Simulation summary

## B2 ruthenium aluminide (space group Pm-3m), (001) in-plane biaxial strain of -3%
WC results
density of states within about 0.2 eV of the Fermi level: 0.728 states/eV per atom
mean Fermi velocity: 5.861 10⁵ m/s
Drude plasma energy (mean over directions): 8.089 eV
Drude plasma energy (in the basal plane): 8.074 eV
Drude plasma energy (along c): 8.119 eV
resistivity times mean free path, ρλ (mean over directions): 5.422 10⁻¹⁶ Ω m²

## CuTaW₂ (space group P4mm)
PBE results
density of states within about 0.2 eV of the Fermi level: 0.437 states/eV per atom
mean Fermi velocity: 3.878 10⁵ m/s

## fluorite-type cobalt disilicide (space group Fm-3m), at p = 4 GPa
PBEsol results
density of states within about 0.2 eV of the Fermi level: 0.331 states/eV per atom
mean Fermi velocity: 7.631 10⁵ m/s
Drude plasma energy (mean over directions): 6.534 eV
resistivity times mean free path, ρλ (mean over directions): 9.114 10⁻¹⁶ Ω m²
experimental value: CoSi2 (Fm-3m) at ambient pressure: plasma energy 5.8 eV (optical)

## HfNbN (space group P4/nmm)
PBEsol results
density of states within about 0.2 eV of the Fermi level: 0.471 states/eV per atom
shear modulus (Hill average): 112.3 GPa
Young's modulus (Hill average): 288.8 GPa
elastic constant C11: 341.0 GPa
elastic constant C12: 166.8 GPa
elastic constant C13: 146.5 GPa

## beta-tin, at p = 1 GPa
PBEsol results
density of states within about 0.2 eV of the Fermi level: 0.460 states/eV per atom
mean Fermi velocity: 13.06 10⁵ m/s
Drude plasma energy (mean over directions): 9.265 eV
Drude plasma energy (in the basal plane): 9.538 eV
Drude plasma energy (along c): 8.693 eV
resistivity times mean free path, ρλ (mean over directions): 8.148 10⁻¹⁶ Ω m²

## aluminum (space group Fm-3m)
PBEsol results
density of states within about 0.2 eV of the Fermi level: 0.383 states/eV per atom
mean Fermi velocity: 14.96 10⁵ m/s
shear modulus (Hill average): 34.89 GPa
Young's modulus (Hill average): 91.76 GPa
elastic constant C11: 121.9 GPa
elastic constant C12: 63.07 GPa
experimental value: shear modulus 26 GPa (fcc), Young's modulus 70.6 GPa, C11 108 GPa (fcc, single crystal, 298 K), C12 63 GPa (cubic, single crystal, 298 K)

## AlB2-type yttrium diboride (space group P6/mmm)
rev-vdW-DF2 results
density of states within about 0.2 eV of the Fermi level: 0.325 states/eV per atom
mean Fermi velocity: 6.026 10⁵ m/s

## fcc silver, ε_biax = +1.5% in the (001) plane, all other strains zero
r2SCAN results
density of states within about 0.2 eV of the Fermi level: 0.263 states/eV per atom
mean Fermi velocity: 14.57 10⁵ m/s
Drude plasma energy (mean over directions): 9.222 eV
Drude plasma energy (in the basal plane): 9.221 eV
Drude plasma energy (along c): 9.225 eV
resistivity times mean free path, ρλ (mean over directions): 8.630 10⁻¹⁶ Ω m²
experimental value: unstrained Ag (Fm-3m): plasma energy 9.2 eV (Drude plasma energy), plasma energy 8.9 eV (Drude fit to optical data), plasma energy 9.2 eV (optical constants)

## rock-salt LaP (space group Fm-3m)
LDA results
remark: doubtful
density of states within about 0.2 eV of the Fermi level: 0.118 states/eV per atom

## rhombohedral antimony (space group R-3m), (0001) in-plane biaxial strain of +1%
PBE results
remark: doubtful
density of states within about 0.2 eV of the Fermi level: 0.054 states/eV per atom

## CuNbRhRu (space group P4mm)
r²SCAN+D3(BJ) results
density of states within about 0.2 eV of the Fermi level: 0.384 states/eV per atom
mean Fermi velocity: 4.515 10⁵ m/s

## AlCu₂Nb (space group Fm-3m)
PBEsol results
density of states within about 0.2 eV of the Fermi level: 0.733 states/eV per atom
mean Fermi velocity: 2.966 10⁵ m/s
shear modulus (Hill average): 42.33 GPa
Young's modulus (Hill average): 117.0 GPa
elastic constant C11: 189.6 GPa
elastic constant C12: 154.1 GPa

## copper (space group Fm-3m), at p = 3 GPa
PBE results
density of states within about 0.2 eV of the Fermi level: 0.305 states/eV per atom
mean Fermi velocity: 10.80 10⁵ m/s

## CsCl-type InRh
PBE results
density of states within about 0.2 eV of the Fermi level: 0.558 states/eV per atom
mean Fermi velocity: 4.085 10⁵ m/s

## fluorite-type LaH2 (space group Fm-3m), +3% biaxial strain in the (001) plane
PBEsol results
density of states within about 0.2 eV of the Fermi level: 0.330 states/eV per atom
mean Fermi velocity: 4.928 10⁵ m/s
Drude plasma energy (mean over directions): 3.862 eV
Drude plasma energy (in the basal plane): 3.747 eV
Drude plasma energy (along c): 4.082 eV
resistivity times mean free path, ρλ (mean over directions): 17.05 10⁻¹⁶ Ω m²
experimental value: LaH2 (Fm-3m): plasma energy 3.88 eV (film, ellipsometry)

## CdFe₂V (space group Fm-3m)
LDA results
density of states within about 0.2 eV of the Fermi level: 0.854 states/eV per atom
mean Fermi velocity: 1.821 10⁵ m/s
spin polarisation near the Fermi level: -66.06 %
largest spin moment on one atom: 0.798 μB